DFT results

Task: estimate the DFT (r2SCAN) result for wurtzite magnesium telluride (under biaxial strain of +2% in the (0001) plane).
Answer: volume 35 Å³ per atom
Measurements on unstrained MgTe (P63mc) find a volume of 32.42 Å³/atom (diffraction).